Computed values

[PBE] TaTe4 (P4/mcc), (110) surface, 9.4 Å film: average nearest-neighbor distance = 2.855 Å, slab thickness d between the centres of the outermost atoms = 8.458 Å, smallest interatomic separation = 2.828 Å
[PBE] β-brass (CuZn) (Pm-3m): cell length a = 2.958 Å [experimental value: a = 2.958 Å]
[r2SCAN] ordered Si₀.₅Ge₀.₅ (No. 44): calculated band-gap energy = 0.21 eV [experimental value: Si0.5Ge0.5 (alloy, amorphous): optical gap 1.43 eV (film, hydrogenated a-Si,Ge:H, about 50 at.% Ge, magnetron sputtered, Tauc plot)]
[MACE-MPA-0 (machine-learned potential)] Sr₂FeO₃Cl (No. 129) (remark: not the ground state): volume = 16.5 Å^3/atom [experimental value: volume 15.72 Å³/atom (diffraction)]
[PBEsol] CdInAlO₄(112̄0) slab (No. 160), 8.4 Å thick layer (remark: doubtful: it includes the strain energy of another functional's geometry): surface energy γ = 1.10 J m⁻²
[LDA (VWN)] TiSi (Cmmm), (010) surface, 6.2 Å film: electronic density of states near the Fermi level (within about 0.2 eV) = 0.752 states/eV per atom
[PW91] GeSn3O8 (Pmmm) (remark: doubtful: it includes the strain energy of another functional's geometry): formation energy per atom = -1.62 eV per atom
[PBEsol] WMo₂, film, in (110) orientation,, ~9 Å thick, outermost Mo replaced by Ta: work function = 4.81 eV
[MACE-MPA-0 (machine-learned potential)] Fe₃Co₅Pt₈ (No. 38): VRH shear modulus G = 101.9 GPa, Hill Young's modulus EH = 265.4 GPa
[PBEsol] pyrite-type iridium(IV) oxide, Nb-for-Ir substitution (Nb_Ir), sublattice concentration 1/8: cell length a = 4.898 Å, average bond length at the dopant site (6 nearest neighbors) = 2.023 Å, per-atom volume change ΔV/V0 = 1.294 %
[r2SCAN] Ag (metallic silver) (No. 12), neutral monovacancy (V_Ag) (site 1 of 2), supercell size: 27 atoms: electronic density of states near the Fermi level (within about 0.4 eV) = 0.249 states/eV per atom
[PBE+D3] Ba₅CdO₆ (No. 47): conduction-band effective mass = 0.45 m_0
[PBEsol] rutile titanium(IV) oxide(100) slab (No. 136), 4.6 Å thick layer: CBM depth below vacuum = 4.70 eV [experimental value: TiO2 (rutile, P42/mnm): electron affinity 4 eV (single crystal, derived from Au barrier height, assuming effective mass 9 m0, Au Schottky barrier)]
[PBEsol] wurtzite MgTe (P63mc), (10-10) surface, 15.8 Å film: average nearest-neighbor distance = 2.750 Å, slab thickness d between the centres of the outermost atoms = 13.68 Å, smallest interatomic separation = 2.666 Å
[r2SCAN] BGaAlP₃(010) slab (No. 44), 7.2 Å thick layer: calculated minimum direct band gap = 1.186 eV
[PBE] TaSiC₂ (No. 186): cell length a = 3.214 Å, c-axis lattice parameter = 11.13 Å, D_calc = 7.771 g cm⁻³, average nearest-neighbor distance = 1.970 Å, smallest interatomic separation = 1.939 Å
[PBE+D3] ordered Mg₀.₅Zn₀.₅O(101̄0) slab (No. 166), 4.4 Å thick layer: valence band maximum below the vacuum level = 4.11 eV
[TPSS] CoNiSi₄ (No. 166), neutral Co self-interstitial (Coᵢ), 24-atom supercell, referenced to the pure elements (remark: doubtful: it includes the strain energy of another functional's geometry): E_form = -0.14 eV
[PBE] HfSnS4 (Imma) (remark: doubtful): direction-averaged hole mass mh (harmonic mean) = 0.728 m_0
[LDA] Ge₂SiN₄ (No. 160), In-for-Si substitution (In_Si) (6-fold site), sublattice concentration 1/4 (remark: doubtful: it includes the strain energy of another functional's geometry): energy of substitution = 5.75 eV
[r2SCAN] BaPb₃(0001) slab (No. 166), 22.9 Å thick layer: work function = 3.08 eV
[PET-OMAD-S (machine-learned potential)] CuPt-ordered GaP₀.₅As₀.₅(112̄0) slab, 6.0 Å thick layer: surface energy γ = 0.72 J m⁻²
[r2SCAN] In₂GaB₂AlAs₆ (No. 8): direction-averaged hole mass mh (harmonic mean) = 0.136 m_0
[PBE+D3(BJ)] Cd₅S₃SeTe(112̄0) slab (No. 160), 4.2 Å thick layer: CBM depth below vacuum = 3.51 eV
[r2SCAN] MgAu2Al (P63/mmc), neutral Mg interstitial, 32-atom cell: electronic density of states near the Fermi level (within about 0.4 eV) = 0.220 states/eV per atom
[PBEsol] Y₂Te₂Se, Sb-for-Te substitution (Sb_Te) in a sheet, sublattice concentration 1/14 (remark: doubtful: the moment doesn't fit the electron count, so bands are partly filled on this k-mesh): net μ_spin per cell = 0.556 Bohr magnetons, maximum local spin moment = 0.148 Bohr magnetons
[PBEsol] WAlN2 (P3m1), (11-20) surface, 8.9 Å film: average nearest-neighbor distance = 1.879 Å, slab thickness d between the centres of the outermost atoms = 7.684 Å, smallest interatomic separation = 1.818 Å
[r2SCAN] ZrS (zirconium monosulfide) (No. 194), (101̄0) surface plane, 8.7 Å thick layer: work function = 3.38 eV
[PBE+D3(BJ)] GeSb₂S₂Te₂, neutral S-on-Te antisite (S_Te) (next to 3 Sb) in a sheet, 28-atom supercell, referenced to the pure elements: E_form = -0.33 eV
[PBE] Ga₆N₂As₃Sb (No. 8): mean interatomic distance between nitrogen and its 4 nearest neighbouring atoms = 2.137 Å
[MACE-MPA-0+D3(BJ) (machine-learned potential)] InGa₃TeSe₃ (No. 156), neutral missing Se atom (V_Se) (site 2 of 3), -2.4% biaxial strain in the (0001) plane of the ordered structure, 32-atom supercell, referenced to the pure elements: E_form = 1.71 eV
[LDA] ordered GaSb₀.₂₅As₀.₇₅ (No. 215): formation energy per atom = -0.26 eV per atom